First-principles data

Within r²SCAN, ScMoB4 [Cmmm] is found to have a volume of 9.9 A^3/atom. Within r²SCAN+U, K2Fe6O11 [P1] is found to have a volume of 14.3 A^3/atom. Within r²SCAN, LiTaN2 [#141] is found to have a volume of 10.0 A^3/atom. Within r²SCAN+rVV10, K3Pb2Cl8 [P-1] is found to have a volume of 36.5 A^3/atom. RbLiS [#129] was studied in r²SCAN, where its volume equals 23.7 A^3/atom. As measured, it has a volume of 23.67 Å³/atom (diffraction). Within r²SCAN, Sr2HfGeO6 [#87] is found to have a volume of 12.3 A^3/atom. Within r²SCAN+rVV10, CsH4BO4 [#5] is found to have a volume of 11.4 A^3/atom. Within r²SCAN+rVV10, MoCl3 [Pmmn] is found to have a volume of 24.2 A^3/atom. Experiment gives MoCl3 (C2/c) a volume of 22.32 Å³/atom (diffraction). Within HSE, Na2LiSe3 [#6] (non-spin-polarized) is found to have a volume of 24.4 A^3/atom. Within r²SCAN, TlAl2PS6 [#97] is found to have a volume of 27.4 A^3/atom. disilyl telluride [#4] was studied in r²SCAN+rVV10, where its volume equals 15.9 A^3/atom. SrTe2 [#140] was studied in r²SCAN+rVV10, where its volume equals 34.5 A^3/atom. Hg [Fd-3m] was studied in GGA-PBE, where its volume equals 33.4 A^3/atom. As measured, Hg (P21/c) has a volume of 45.13 Å³/atom (diffraction). Within GGA-PBE, CsSmMgTe3 [#63] is found to have a volume of 40.1 A^3/atom. Within r²SCAN+rVV10, BaHgSe2 [Cmc21] is found to have a volume of 31.6 A^3/atom. Experimentally, BaHgSe2 (Pmc21) has a volume of 30.76 Å³/atom (153 K, diffraction). Within r²SCAN, Ni5SnSiP3 [#36] is found to have a volume of 13.1 A^3/atom.